(001)-oriented Al12Ta surface (Im-3), 3.8 Å film by DFT-PBE → average nearest-neighbour interatomic distance 2.720 Å, film thickness t from the outermost nuclear positions 2.746 Å, minimum interatomic distance 2.702 Å
V2Cl (C222), (001) surface, 23.0 Å film by r²SCAN+rVV10 (remark: doubtful: it includes the strain energy of another functional's geometry) → γ_surf 4.48 J m-2
MnCdSSe (R3m) by DFT (LDA) (remark: not the ground state) → maximum site-projected spin moment 4.624 μB
face-centered cubic Ac, substitutional cesium (Cs_Ac), 6.25% Cs by DFT-r2SCAN → DOS within ~0.4 eV of E_F 1.481 states/eV per atom
zircon-type YAsO4 (I41/amd), neutral Y interstitial, 36-atom cell by DFT-PBEsol → total magnetization of the cell 1 μB, maximum site-projected spin moment 0.104 μB
(11-20)-oriented SnCdSb2 surface (P3m1), 9.2 Å film by optB88-vdW → electron affinity χ 4.42 eV
ScYN2 (C2/m) by MACE-MPA-0 (machine-learned potential) → cell volume per atom 13.2 Å³ per atom
Al2GaIn2P5 (Cm), neutral indium on the aluminum site (In_Al) (site 1 of 2), 30-atom cell, from the pure elements by PBE+D3 (remark: doubtful: it includes the strain energy of another functional's geometry) → E_form 0.70 eV
Ga2NAs (R3m) by DFT-PBEsol → unit-cell parameter a 3.581 Å, lattice constant c 18.38 Å
(11-20)-oriented ordered Mg0.5Cd0.5Te surface (P3m1), 9.3 Å film by PET-OMat-S (machine-learned potential) → γ_surf 0.21 J m-2
RuOs3P8 (C2/m) by DFT-PBEsol → conduction-band effective mass 0.79 mₑ
alpha-GeSe (Pnma), two-dimensional structure, 1 layer by rev-vdW-DF2 → electron affinity χ 3.54 eV; vs experimental value: GeSe (Pnma): electron affinity 4.27 eV (ionisation energy less the band gap)
As2Sb2SeTe5 (Cm), neutral Te vacancy (site 3 of 5), 30-atom cell, from the pure elements by DFT (LDA) → E_form 1.61 eV
(11-20)-oriented Ga2BAs3 surface (P3m1), 7.7 Å film by DFT-r2SCAN → electron affinity χ 4.20 eV
(100)-oriented rutile GeO2 surface, 11.1 Å film by DFT-PBEsol → electron affinity χ 6.29 eV
Ga3NPAs (P3m1) by SevenNet-l3i5 (machine-learned potential) → lowest optical phonon frequency at Γ (imaginary shown as negative) 57.96 cm^-1